First-principles data

PBE predicts that a (110)-oriented surface of Nb (niobium) in Im-3m (18.5 Å thin film) has a DOS near EF (about ±0.2 eV) of 1.375 states/eV per atom.
PBEsol predicts that the (10-10) surface of L11 NiCu in R-3m (4.3 Å film) has a DOS near EF (about ±0.2 eV) of 1.161 states/eV per atom, a DOS spin polarization near EF of -64.91 % and a largest local magnetic moment (spin contribution) of 0.615 Bohr magnetons.
WC predicts that WGeSi in I4mm has a DOS near EF (about ±0.2 eV) of 0.176 states/eV per atom and a mean carrier speed at the Fermi energy of 4.810 10⁵ m/s.
r²SCAN+rVV10 gives a (110)-oriented surface of CsCl-type CoGa (8.2 Å thin film) a DOS near EF (about ±0.2 eV) of 0.690 states/eV per atom.
PBE predicts that a (0001)-oriented slab of MgO (magnesium oxide) (~11 Å thick, outermost Mg replaced by Ni) has a DOS near EF (about ±0.2 eV) of 0.374 states/eV per atom and a largest local magnetic moment (spin contribution) of 1.527 Bohr magnetons.
PBE gives a (110)-oriented surface of TaReS2Te2 in Imm2 (15.3 Å thin film) a DOS near EF (about ±0.2 eV) of 0.450 states/eV per atom.
PBE predicts that a (0001)-oriented surface of C40 HfSn2 (5.1 Å thin film) has a DOS near EF (about ±0.2 eV) of 0.819 states/eV per atom.
optB88-vdW gives CsCl-type iron rhodium a DOS near EF (about ±0.2 eV) of 1.044 states/eV per atom, a mean carrier speed at the Fermi energy of 2.931 10⁵ m/s, a DOS spin polarization near EF of -79.93 % and a largest local magnetic moment (spin contribution) of 3.153 Bohr magnetons. As measured, it has an ordered moment of 3 μB (CsCl structure, for Fe, neutron scattering).
optB88-vdW gives the (111) surface of Pt3Hg in Pm-3m (4.6 Å film) a DOS near EF (about ±0.2 eV) of 1.345 states/eV per atom.
BLYP gives a (100)-oriented surface of HfPtGe2 in Pmn21 (5.7 Å thin film) (remark: doubtful) a DOS near EF (about ±0.2 eV) of 0.318 states/eV per atom.
r²SCAN+rVV10 predicts that a (100)-oriented surface of MgPb in Pmma (10.7 Å thin film) (remark: doubtful: the k-mesh, or the interpolation on it, may be too coarse) has a DOS near EF (about ±0.2 eV) of 0.416 states/eV per atom.
PBE+D3(BJ) gives a 2D sheet of TiS2 (titanium disulfide) in P-3m1 (3 monolayers) (remark: doubtful) a DOS near EF (about ±0.2 eV) of 0.146 states/eV per atom.
PBEsol predicts that NbRuAl2 in I-4m2 has a DOS near EF (about ±0.2 eV) of 0.537 states/eV per atom, a mean carrier speed at the Fermi energy of 3.701 10⁵ m/s, a Voigt–Reuss–Hill shear modulus of 56.00 GPa, a Young's modulus E in the Hill approximation of 152.3 GPa, an elastic tensor component C11 of 235.1 GPa and an elastic tensor component C12 of 154.4 GPa.
LDA predicts that CuIn4 in Ccce has a DOS near EF (about ±0.2 eV) of 0.352 states/eV per atom.
PBEsol gives a (11-20)-oriented surface of Pt3NiAl6 in P3m1 (8.3 Å thin film) (remark: doubtful) a DOS near EF (about ±0.2 eV) of 0.403 states/eV per atom.
PBEsol predicts that a (0001)-oriented surface of Co3Ga in P63/mmc (6.1 Å thin film) has a DOS near EF (about ±0.2 eV) of 1.292 states/eV per atom, a DOS spin polarization near EF of -68.61 % and a largest local magnetic moment (spin contribution) of 1.540 Bohr magnetons.
r2SCAN gives Fe2As (diiron arsenide) in P4/nmm a DOS near EF (about ±0.2 eV) of 0.757 states/eV per atom, a DOS spin polarization near EF of -32.70 % and a largest local magnetic moment (spin contribution) of 2.744 Bohr magnetons. Experimentally, it has an ordered moment of 1.28 μB (for Fe, neutron diffraction).
PBEsol gives a (010)-oriented surface of NbW in Cmme (6.9 Å thin film) a DOS near EF (about ±0.2 eV) of 0.990 states/eV per atom.
r2SCAN predicts that a (101)-oriented surface of BaMn2P2 in I4/mmm (10.8 Å thin film) has a DOS near EF (about ±0.2 eV) of 0.491 states/eV per atom, a DOS spin polarization near EF of -7.64 % and a largest local magnetic moment (spin contribution) of 3.024 Bohr magnetons.
PBE gives a (10-10)-oriented surface of TiReSi in P-62m (19.7 Å thin film) a DOS near EF (about ±0.2 eV) of 0.490 states/eV per atom.
r2SCAN gives a (11-20)-oriented surface of PtSeTe in P3m1 (5.9 Å thin film) a DOS near EF (about ±0.2 eV) of 0.299 states/eV per atom.
PBE gives a (100)-oriented surface of TiTaCo2Si2 in Pmn21 (5.5 Å thin film) a DOS near EF (about ±0.2 eV) of 0.889 states/eV per atom.
optB88-vdW predicts that LaIrP in I41md has a DOS near EF (about ±0.2 eV) of 0.640 states/eV per atom.
PW91 predicts that Rh (rhodium) in Fm-3m has a DOS near EF (about ±0.2 eV) of 1.391 states/eV per atom and a mean carrier speed at the Fermi energy of 5.787 10⁵ m/s.